{"formula": "Sr₂UNiO₆", "sg": "Fm3̄m, #225", "xc": "PBEsol0", "highest spin magnetic moment among all atomic sites [Bohr magnetons]": 1.658}
{"formula": "CsCrS₂O₈", "sg": "P3̄, #147", "xc": "DFT-r2SCAN", "highest spin magnetic moment among all atomic sites [Bohr magnetons]": 2.842}
{"formula": "NaFe₂BiO₆", "sg": "R3, #146", "case": "spins alternating (0001) planes", "xc": "DFT-PBEsol", "highest spin magnetic moment among all atomic sites [Bohr magnetons]": 3.299, "E − EFM (reference started ferromagnetic) [meV per Fe atom]": 114.6}
{"formula": "TiMnO₄", "sg": "P2₁/c, #14", "case": "+2% biaxial strain in the (001) plane, other dimensions held", "xc": "DFT-PBEsol", "highest spin magnetic moment among all atomic sites [Bohr magnetons]": 2.313, "strain energy per atom [meV/atom]": 12.08, "mean biaxial stress (tension positive) [GPa]": 9.605}
{"formula": "NiOF₃", "sg": "C2/m, #12", "case": "-0.8% uniaxial strain along [010]", "xc": "r2SCAN+rVV10", "highest spin magnetic moment among all atomic sites [Bohr magnetons]": 2.046, "σ_uniaxial (tensile > 0) [GPa]": -0.919}
{"formula": "TiCoBi", "sg": "F4̄3m, #216", "case": "on the lattice of TiCoSb", "xc": "DFT (LDA)", "highest spin magnetic moment among all atomic sites [Bohr magnetons]": 0.000}
{"formula": "SrCrF₆", "sg": "R3̄m, #166", "xc": "rSCAN", "highest spin magnetic moment among all atomic sites [Bohr magnetons]": 2.024}
{"formula": "MoSn₂S₄Se₂", "sg": "C2/m, #12", "xc": "DFT-HSE06", "highest spin magnetic moment among all atomic sites [Bohr magnetons]": 1.761}
{"formula": "Nd₂Zr₂O₇", "sg": "C2/m, #12", "case": "on the lattice of Gd2Zr2O7", "xc": "DFT-HSE06", "highest spin magnetic moment among all atomic sites [Bohr magnetons]": 2.819, "experimental value": "unstrained Nd2Zr2O7 (cubic pyrochlore, Fd-3m): ordered moment = 1.26 μB (for Nd, 0.1 K, neutron diffraction)"}
{"formula": "NaMnPO₅", "sg": "P1̄, #2", "xc": "DFT-PBEsol", "highest spin magnetic moment among all atomic sites [Bohr magnetons]": 2.373}
{"formula": "Cs₂FeBrF₆", "sg": "I4/mmm, #139", "case": "+2.4% uniaxial strain along [110], other dimensions held", "xc": "DFT-r2SCAN", "highest spin magnetic moment among all atomic sites [Bohr magnetons]": 4.219, "strain energy per atom [meV/atom]": 1.011, "σ_uniaxial (tensile > 0) [GPa]": 1.076}
{"formula": "MnSbS₂Br", "sg": "C2/m, #12", "case": "-3% biaxial strain in the (001) plane", "xc": "HSEsol", "highest spin magnetic moment among all atomic sites [Bohr magnetons]": 4.529}
{"formula": "CrPd₂O₆", "sg": "C2/m, #12", "case": "spins alternating (001) planes", "xc": "r2SCAN+rVV10", "highest spin magnetic moment among all atomic sites [Bohr magnetons]": 2.213, "total energy with respect to the ferromagnetically initialized calculation [meV per Cr atom]": -7.11}
{"formula": "FeVP₂O₈F₂", "sg": "P1̄, #2", "xc": "DFT-r2SCAN", "highest spin magnetic moment among all atomic sites [Bohr magnetons]": 4.212}
{"formula": "Na₂CuF₄", "sg": "P2₁/c, #14", "case": "+2.4% biaxial strain in the (010) plane, other dimensions held", "xc": "DFT-r2SCAN", "highest spin magnetic moment among all atomic sites [Bohr magnetons]": 0.756}
{"formula": "LaMnSbO6", "sg": "P312", "case": "+2% biaxial strain in the (0001) plane", "xc": "mBEEF", "highest spin magnetic moment among all atomic sites [Bohr magnetons]": 2.826}